Computed values

According to r²SCAN+D3(BJ), monoclinic WMoSSe3 (space group Pm) has a cell volume per atom of 19.9 Å³ per atom. According to DFT (PBEsol), tetragonal SrCo2GeP (space group I4mm) has a cell volume per atom of 16.5 Å³ per atom. At the SevenNet-0 (machine-learned potential) level, monoclinic HfZrN2 (space group C2/m) shows a cell volume per atom of 12.0 Å³ per atom. According to r2SCAN meta-GGA, orthorhombic TaRhP (space group Pnma) has a cell volume per atom of 14.1 Å³ per atom. According to DFT (PBEsol), TiWMoAl (space group F-43m) has a cell volume per atom of 15.3 Å³ per atom. According to r2SCAN meta-GGA, tetragonal CsHBr2 (space group I4/mcm) has a cell volume per atom of 35.0 Å³ per atom. According to rVV10, monoclinic NbSn2TeS3Se2 (space group Cm) has a cell volume per atom of 26.1 Å³ per atom. At the SevenNet-l3i5+D3(BJ) (machine-learned potential) level, Sc2Se3 (space group R-3c) shows a cell volume per atom of 23.7 Å³ per atom. According to PET-MAD-S 1.6 (machine-learned potential), tetragonal BaAg2Zn2 (space group I4/mmm) has a cell volume per atom of 23.0 Å³ per atom. At the r2SCAN meta-GGA level, BaSbO3 (space group C2/m) shows a cell volume per atom of 15.2 Å³ per atom. At the r2SCAN meta-GGA level, monoclinic Ni5Ge (space group C2/m) shows a cell volume per atom of 10.9 Å³ per atom. According to PET-OMat-S (machine-learned potential), hexagonal TaReSi (space group P-62m) has a cell volume per atom of 15.0 Å³ per atom. At the DFT (PBEsol) level, tetragonal TiNi6Ga (space group P4/mmm) shows a cell volume per atom of 11.1 Å³ per atom. As measured, Nb5Te4 (I4/m) has a volume of 21.63 Å³/atom (diffraction). At the PET-OMat-S (machine-learned potential) level, tetragonal Nb5Te4 (space group I4/m) shows a cell volume per atom of 22.7 Å³ per atom. At the PET-OMat-S+D3(BJ) (machine-learned potential) level, monoclinic AlGaS2I2 (space group Pc) shows a cell volume per atom of 28.8 Å³ per atom. At the r2SCAN meta-GGA level, tetragonal MgYSc4 (space group P4/mmm) shows a cell volume per atom of 25.8 Å³ per atom. According to DFT (PBEsol), monoclinic La2AuP2O (space group C2/m) has a cell volume per atom of 20.4 Å³ per atom. At the DFT (PBEsol) level, monoclinic Li7Mg5Ni4Ag2 (space group Cm) shows a cell volume per atom of 14.8 Å³ per atom. At the DFT (PBEsol) level, tetragonal Hf5VNb2Co4 (space group I4/mmm) shows a cell volume per atom of 16.0 Å³ per atom. According to SevenNet-0+D3(BJ) (machine-learned potential), orthorhombic bismuth metasilicate (space group Cmc21) has a cell volume per atom of 13.9 Å³ per atom. At the r2SCAN meta-GGA level, monoclinic In4AlP2As3 (space group Cm) shows a cell volume per atom of 26.1 Å³ per atom. At the Stillinger-Weber (force field) level, orthorhombic HgCd3S4 (space group Amm2) shows a cell volume per atom of 24.9 Å³ per atom. According to GFN1-xTB (tight binding), monoclinic In6AlGa3P10 (space group C2) has a cell volume per atom of 24.5 Å³ per atom. At the r²SCAN+D3(BJ)-ATM level, monoclinic TaNb5C3Se6 (space group Cm) shows a cell volume per atom of 17.6 Å³ per atom. At the rev-vdW-DF2 level, monoclinic HfPtSe3Te (space group Pm) shows a cell volume per atom of 24.4 Å³ per atom. According to DFT (PBEsol), orthorhombic TaNbNi4Cu2 (space group Pmm2) has a cell volume per atom of 12.2 Å³ per atom. According to DFT (PBEsol), orthorhombic Hf3TiCr2Si4 (space group Amm2) has a cell volume per atom of 15.2 Å³ per atom. At the r2SCAN meta-GGA level, cubic ZnPb3Se4 (space group Pm-3m) shows a cell volume per atom of 27.2 Å³ per atom. At the rVV10 level, tetragonal Ca3Cu2O4Br2 (space group I4/mmm) shows a cell volume per atom of 16.2 Å³ per atom. At the r2SCAN meta-GGA level, Hf4Ta4Ga3Si (space group P2) shows a cell volume per atom of 17.7 Å³ per atom. At the r2SCAN meta-GGA level, Ti4VBi2 (space group I4/mcm) shows a cell volume per atom of 20.5 Å³ per atom. At the DFT (PBEsol) level, rhombohedral BaSrSn2F12 (space group R-3m) shows a cell volume per atom of 14.3 Å³ per atom.